Computed values

Calculations on Hf3S (I-4, #82) with r2SCAN+rVV10 yield a net magnetization of 0.00 μB per atom.
With r2SCAN, we obtain for LuRu2C2 (R-3m, #166) (non-spin-polarized) an atomic volume of 12.7 Å³ per atom.
Calculations on TlSe-type KInS2 (I4/mcm, #140) with r2SCAN yield a D_calc of 3.54 g/cm³, a decomposition energy (negative if stable) of 25 meV atom⁻¹ and an E_coh of 3.43 eV per atom.
With PBE, we obtain for BaZrN2 (P4/nmm, #129) a D_calc of 5.78 g/cm³ and an E_coh of 5.95 eV per atom.
With r2SCAN+rVV10, we obtain for Bi3Ni4S3 (P2_1/m, #11) a decomposition energy (negative if stable) of 25 meV atom⁻¹ and a DOS(E_F) of 0.34 per eV per atom.
With r2SCAN, we obtain for TaMoO4 (C2/m, #12) a D_calc of 8.15 g/cm³, a decomposition energy (negative if stable) of 62 meV atom⁻¹ and an E_coh of 6.69 eV per atom.
With HSE06+D3, we obtain for Mg(IO3)2 (P3) a calculated minimum direct band gap of 5.18 eV, a D_calc of 5.02 g/cm³ and a decomposition energy (negative if stable) of 19 meV atom⁻¹.
With r2SCAN, we obtain for AcMnAsO (P4/nmm, #129) a net magnetization of 0.00 μB per atom.
With the learned potential PET-MAD, at its own relaxed structure and not DFT's, we obtain for Rb2C4N3I (P-6m2, #187) a MLIP-relaxed volume of 20.02 Å³ per atom, a MLFF-predicted E_form after MLFF relaxation of -0.308 eV per atom and a ML-potential decomposition energy (negative if stable, all structures relaxed with the same potential) of 189 meV atom⁻¹.
Calculations on cristobalite-like boron phosphate with r2SCAN+rVV10 yield a calculated band gap of 8.24 eV.
Calculations on double perovskite Cs2NaScBr6 (Fm-3m) with HSE06 yield a net magnetization of 0.00 μB per atom.
Calculations on Mg3I2Cl4 (Cmce, #64) with r2SCAN+rVV10 yield a net magnetization of 0.00 μB per atom.
With r2SCAN, we obtain for Sr3P2N3 (Cmce, #64) a D_calc of 4.07 g/cm³, a decomposition energy (negative if stable) of 97 meV atom⁻¹ and an E_coh of 4.44 eV per atom.
Calculations on Sc2NiSi (P2_1/m, #11) with PBE yield an enthalpy of formation of -0.70 eV per atom.
Calculations on Na2HfO3 (C2/m) with DD-r2SCANH with spin-orbit coupling yield a calculated band gap of 8.02 eV.
Calculations on Zr3Nb2Bi3 (P6_3/mcm, #193) with r2SCAN yield a calculated band gap of 0.00 eV.
With HSE06, we obtain for LuBi(BO3)2 (P-1, #2) a calculated band gap of 5.57 eV.
Calculations on AmBO3 (Pnma, #62) with r2SCAN+rVV10 yield an enthalpy of formation of -3.07 eV per atom.
With PBE, we obtain for CrMnAs2 (Pmn2_1, #31) an enthalpy of formation of -0.21 eV per atom.
With PBE, we obtain for Co2NiGa (I-4m2) a net magnetization of 0.69 μB per atom.
Experiment gives Th2N2Te (I4/mmm) a volume of 21.81 Å³/atom (diffraction). Calculations on Th2N2Te (P-3m1) with PBE yield an atomic volume of 22.0 Å³ per atom.
With HSE06, we obtain for NaCdP (P6_3/mmc, #194) a calculated minimum direct band gap of 0.98 eV, a D_calc of 4.03 g/cm³ and a decomposition energy (negative if stable) of 57 meV atom⁻¹.
Experimentally, RbN3 (I4/mcm) has a formation enthalpy of -0.2929 kJ/mol (thermochemical measurement). Calculations on alpha-rubidium azide with r2SCAN yield an enthalpy of formation of -0.18 eV per atom.
Calculations on Na2RuTaO6 (P2_1/c, #14) with r2SCAN yield a calculated minimum direct band gap of 0.82 eV.
With r2SCAN, we obtain for Sr2Ca3Al3 (I4cm) a maximum atomic magnetic moment μ_max of 0.12 μ_B, a J_s of 0.01 T, an absolute spin polarisation at the Fermi level of 0.0 % and a lowest energy among non-FM spin configurations, referenced to FM of 10 meV per magnetic atom.
Calculations on MgHf2O5 (Cc) (no spin) with r2SCAN yield a D_calc of 8.32 g/cm³ and an E_coh of 7.05 eV per atom.
Calculations on lithium aluminide (P6_3/mmc, #194) with PBE yield an atomic volume of 16.5 Å³ per atom.
With r2SCAN+D4, we obtain for CI6Cl3 (Cm) an atomic volume of 37.8 Å³ per atom.
With r2SCAN+rVV10, we obtain for TlBaSe2 (I-42m, #121) an enthalpy of formation of -1.36 eV per atom.
With r2SCAN+rVV10, we obtain for CsSn2I5 (P4/mmm, #123) a net magnetization of 0.00 μB per atom.
Experiment gives CeSiO4 (I41/amd) a volume of 12.49 Å³/atom (diffraction). Calculations on cerium(IV) silicate (I4_1/amd, #141) with HSE06 yield an atomic volume of 12.5 Å³ per atom.
Calculations on Na3LuSb2 (P-3m1) with r2SCAN yield a net magnetization of 0.00 μB per atom.